First-principles data

We ran DFT (PBEsol) on HfZrO4 [I-4m2] and found that its lowest optical phonon at the zone centre (negative if imaginary) is 127.1 cm⁻¹, its mean electronic relative permittivity is 4.308, its long-wavelength refractive index (mean over directions) is 2.075 and its birefringence (extraordinary less ordinary index) is -0.036.
When ilmenite-type LiNbO3 [R-3] is calculated with vdW-DF-cx, the volume is 11 Å³/atom. Experimentally, it has a volume of 11.26 Å³/atom (diffraction).
We ran DFT (PBE) on monoclinic Zr$_{3}$Hf$_{3}$Ge$_{2}$O$_{16}$ [C2] and found that its hole mass (harmonic mean over directions) is 1.991 m_e.
When monoclinic GaIn$_{3}$N$_{4}$ [Pm] ((001) plane strained biaxially by +2%, remaining dimensions unchanged) is calculated with GFN1-xTB (tight binding), the energy relative to the unstrained cell is 7.350 meV/atom and the mean in-plane stress, positive in tension is 3.478 GPa.
We ran DFT (PBEsol) on L12 Ni$_{3}$Cu (at a pressure of 6 GPa) and found that its lowest optical phonon at the zone centre (negative if imaginary) is 217.5 cm⁻¹.
We ran r2SCAN+SOC on a free-standing 2D crystal of iridium oxide (biaxial in-plane strain ε = +1%) and found that its density of states within about 0.2 eV of the Fermi level is 0.946 states/eV per atom, its energy relative to the unstrained cell is 3.432 meV/atom and its mean in-plane stress, positive in tension is 2.047 N/m.
We ran WC on alpha-aluminum hydride (at a pressure of 4.5 GPa) and found that its lowest optical phonon at the zone centre (negative if imaginary) is 275.5 cm⁻¹.
We ran DFT (PBE) on cubic barium titanium sulfide [Pm$\bar{3}$m] and found that its formation energy is -1.6 eV/atom.
When tetragonal Fe$_{3}$Co [P4/mmm] ((001)-plane biaxial strain: -1.5%) is calculated with DFT (PBEsol) (remark: doubtful), the energy relative to the unstrained cell is 4.395 meV/atom.
When fluorite-type cobalt disilicide [Fm$\bar{3}$m] ((001)-plane biaxial strain: -0.8%) is calculated with GFN1-xTB (tight binding), the volume is 14 Å³/atom. When unstrained CoSi2 (Fm-3m) is measured, the volume is 12.87 Å³/atom (diffraction).
When trigonal gadolinium oxyselenide [P$\bar{3}$m1] (uniaxially strained by -1.2% along [0001]) is calculated with MACE-MPA-0 (machine-learned potential), the volume is 18 Å³/atom. In experiments on unstrained Gd2O2Se (P-3m1), the volume is 17.81 Å³/atom (diffraction).
When orthorhombic niobium disilicide [Cmcm] (using the ZrSi$_{2}$ cell parameters) is calculated with r2SCAN meta-GGA, the density of states within about 0.2 eV of the Fermi level is 0.421 states/eV per atom.
When monoclinic ZnCdMg$_{2}$S$_{4}$ [Pm] ((010)-plane biaxial strain: +2.25%) is calculated with DFT (PBEsol), the lattice constant a is 7.028 Å, the lattice constant b is 3.892 Å, the lattice constant c is 7.069 Å, the density is 3.235 g/cm³, the mean distance to the nearest neighbour is 2.414 Å and the shortest distance from Zn to its first shell of neighbours is 2.364 Å.
When hexagonal GaAu$_{2}$Gd$_{2}$Sb [P$\bar{6}$m2] is calculated with SevenNet-0 (machine-learned potential) (remark: without LO-TO splitting), the highest zone-center phonon is 179 cm-1.
When LiSn2C4 [Amm2] is calculated with DFT (PBE), the density of states within about 0.2 eV of the Fermi level is 0.274 states/eV per atom.
We ran SevenNet-l3i5 (machine-learned potential) on tetragonal NbTiCa$_{2}$O$_{6}$ [P4/mmm] and found that its volume is 13 Å³/atom.